At the PET-OMat-S (machine-learned potential) level, AlInTa$_4$C$_2$ [#187] shows a shear modulus (Hill average) of 106.5 GPa, a Young's modulus (Hill average) of 266.5 GPa, an elastic constant C11 of 306.4 GPa, an elastic constant C12 of 101.8 GPa, an elastic constant C13 of 122.0 GPa and an elastic constant C33 of 298.9 GPa.
According to DFT (LDA), W3ZrSe4Te4 [P3m1] has a density of states within about 0.4 eV of the Fermi level of 0.283 states/eV per atom.
At the DFT-PBE level, WNb2C3 [P-3m1] (+1% biaxial strain in the (0001) plane) shows a volume of 11.1 Å³ per atom.
At the PBE0 level, h-BN [P63/mmc] shows a calculated smallest direct gap of 5.599 eV. In the lab, BN (hexagonal (layered), P63/mmc) shows a smallest direct gap of 6.42 eV (film, 300 K, photocurrent excitation spectroscopy).
At the DFT-PBEsol level, AgNaClBr [#160] shows an elastic constant C13 of 27.65 GPa, an elastic constant C33 of 42.48 GPa and an elastic constant C44 of 10.94 GPa.
According to optB88-vdW, In$_4$Te$_2$SeS [#156] (remark: doubtful: the gap is so narrow that the bands may be crossed or inverted) has a calculated smallest direct gap of 0.128 eV.
According to mBJ, kalsilite (AlKSiO$_4$) [#173] has a hole mass (harmonic mean over directions) of 2.507 m_e.
At the DFT-PBEsol level, Al$_2$AgNi$_2$ [#166] shows a resistivity times mean free path, ρλ (along c) of 13.64 10⁻¹⁶ Ω m².
According to DFT-PBEsol, Ni$_2$CoIrSi$_4$ [#6] ((001)-plane biaxial strain: -1.2%) has a density of states within about 0.2 eV of the Fermi level of 0.344 states/eV per atom, an energy relative to the unstrained cell of 3.794 meV/atom and a mean in-plane stress, positive in tension of -4.025 GPa.
At the DFT-PBE level, TiSiO$_4$ [#82] shows a hole mass (harmonic mean over directions) of 1.661 m_e, a shear modulus (Hill average) of 25.69 GPa, a Young's modulus (Hill average) of 71.23 GPa, an elastic constant C11 of 143.6 GPa and an elastic constant C12 of 75.29 GPa.
At the DFT-PBE level, TaNb3Co8 [R3m] (+1.6% uniaxial strain along [0001]) (remark: doubtful) shows a net magnetic moment of 0.15 μB per atom.
According to LAK, VNbTa$_4$N$_6$ [#174] has a calculated band gap of 0.00 eV.
According to DFT (LDA), Zn$_2$SnMgO$_4$ [#8] (+4.5% axial strain along [001] at fixed cross-section) has a hole mass (harmonic mean over directions) of 1.462 m_e, an energy relative to the unstrained cell of 7.619 meV/atom and a uniaxial stress, positive in tension of 3.533 GPa.
According to DFT-PBEsol, ordered MnS$_{0.5}$Te$_{0.5}$ [#6] (+1.5% axial strain along [100] at fixed cross-section) has a net magnetic moment of 0.00 μB per atom.
At the PET-OMat-S (machine-learned potential) level, Ru3Co6Cu5 [P3m1] (-0.5% uniaxial strain along [0001]) shows a volume of 11.9 Å³ per atom.
At the WC level, hcp Co shows a mean Fermi velocity of 3.825 10⁵ m/s and a largest spin moment on one atom of 1.599 μB. Measurements on it find an ordered moment of 1.71 μB (powder, for Co).
According to DFT (r2SCAN), In2GaN2As [Imm2] (remark: without LO-TO splitting) has a highest zone-center phonon frequency of 571 cm⁻¹.
According to optB88-vdW, Sn$_5$S$_2$SeTe$_2$ [#107] (using the Pb$_5$S$_2$SeTe$_2$ cell parameters) has a mean electron effective mass of 0.62 electron masses.
According to DFT (r2SCAN), Ga5AlN6 [P3m1] (-2.4% biaxial strain in the (10-10) plane) has a volume of 10.8 Å³ per atom.
At the HSE06@PBE level, Ba$_2$H$_3$NO$_6$ [#189] shows a calculated band gap of 4.71 eV.
According to DFT (LDA), TaScLi$_2$ [#25] ([100] axis strained uniaxially by +1.5%) has a longest distance from Ta to its first shell of neighbours of 3.083 Å and a mean transverse strain of -0.459 %.
At the DFT (r2SCAN) level, FeCo [#166] shows a net magnetic moment of 2.24 μB per atom. As measured, FeCo (CsCl type (B2), Pm-3m) has a saturation moment per atom of 2.35 μB (atomically ordered).
At the MACE-MPA-0 (machine-learned potential) level, Al$_4$PtCoRh$_2$ [#123] shows a lowest optical phonon at the zone centre (negative if imaginary) of 57.46 cm⁻¹.
At the PET-MAD-S 1.6 (machine-learned potential) level, ordered Hf$_{0.5}$Zr$_{0.5}$ [#187] ((0001)-plane biaxial strain: +2%) (remark: without LO-TO splitting) shows a highest zone-center phonon frequency of 136 cm⁻¹.
According to r2SCAN+rVV10, ZnMnO$_2$ [#1] has a net magnetic moment of 0.00 μB per atom.
According to GLLB-SC, NbNO [#109] (P = 16 GPa) has a calculated smallest direct gap of 2.937 eV. In the lab, NbNO (P21/c) shows an optical gap of 2.1 eV (at an unstated temperature, on a film).
At the DFT-PBEsol level, LiFePO4 [Pnma] (+1.5% uniaxial strain along [100]) (remark: not the ground state) shows a volume of 10.3 Å³ per atom. In experiments on unstrained LiFePO4 (Pnma), the volume is 10.41 Å³/atom (diffraction).
According to PET-OMat-S (machine-learned potential), Cu$_5$Ca [#191] (+1% biaxial strain in (11$\bar{2}$0), no Poisson relaxation) has an energy relative to the unstrained cell of 1.993 meV/atom and a mean in-plane stress, positive in tension of 2.051 GPa.
According to DFT-PBE, Pd$_2$TiTaSi$_4$ [#6] (P = 2.5 GPa) has a longest distance from Pd to its first shell of neighbours of 2.664 Å and a change in volume of -1.875 %.
According to DFT-PBE, CuV$_4$As [#124] has a formation energy of 0.00 eV per atom.
At the PW91 level, ordered Al$_{0.25}$In$_{0.75}$N [#8] (-2.25% biaxial strain in (010), no Poisson relaxation) shows a calculated smallest direct gap of 0.670 eV.
At the DFT-PBEsol level, ordered TaAs$_{0.5}$P$_{0.5}$ [#187] ([11$\bar{2}$0] axis strained uniaxially by +3%) shows a lowest optical phonon at the zone centre (negative if imaginary) of 152.0 cm⁻¹.